DFT results

| Compound | Symmetry | Case | measured | Method | Remark | Result |
|---|---|---|---|---|---|---|
| Ca2ZrTiO6 | Amm2 | - | - | r2SCAN+rVV10 | - | theoretical band gap 3.43 eV |
| ordered Sn0.25Si0.75 | P-3m1 | (10-10) biaxial strain, ε = -1.5% | - | RPBE | - | E_strained − E_unstrained 5.355 meV atom⁻¹; avg. in-plane stress (+ = tension) -2.420 GPa |
| Re2VAl | F-43m | uniaxial strain ∥ [001]: +3%, transverse dimensions constant | - | GGA-PBE | doubtful: it includes the strain energy of another functional's geometry | E_strained − E_unstrained -7.970 meV atom⁻¹ |
| Pb3Se2Te | P-3m1 | (0001) biaxial strain, ε = -0.75% | - | PW91 | - | lowest optical-branch frequency at the BZ center (negative for an imaginary mode) 35.13 cm-1 |
| HfGe2SiO8 | P3 | - | - | GGA-PBE | - | theoretical band gap 3.57 eV |
| RuBiFe2O6 | R3 | - | - | PBE+U | not the ground state | density of electronic states g(E) within roughly 0.2 eV on either side of the Fermi level 0.390 states/eV per atom; spin polarization ratio near the Fermi energy 95.38 %; largest on-site spin moment 4.161 Bohr magnetons |
| TiLaNO2 | Pmma | 5 GPa | - | MACE-MPA-0 (machine-learned potential) | - | volume per atom 12.2 Å³/atom |
| Sn3STe2 | P3m1 | P3m1 ordering, 33% unlike pairs | - | r²SCAN | doubtful: it includes the strain energy of another functional's geometry | energy measured from that of the P-3m1 ordering with an unlike-pair fraction of 33% -0.018 meV atom⁻¹ |
| GaAuO3 | C2/c | - | - | GGA-PBE | - | CBM effective mass 0.99 m_e |
| TiSrO3 | P4mm | 10 GPa | TiSrO3 (Pm-3m) at ambient pressure: volume = 11.91 Å³/atom (diffraction) | rigid-ion Morse (force field) | - | volume per atom 11.5 Å³/atom |
| SnSe | - | 2D sheet, at the lattice parameters of GeSe | - | rev-vdW-DF2 | - | theoretical Eg^dir 1.209 eV |
| NiRhMnGe | F-43m | at the lattice parameters of MnRhNiSn | - | GGA-PBE | - | magnetic moment 1.12 μ_B/atom |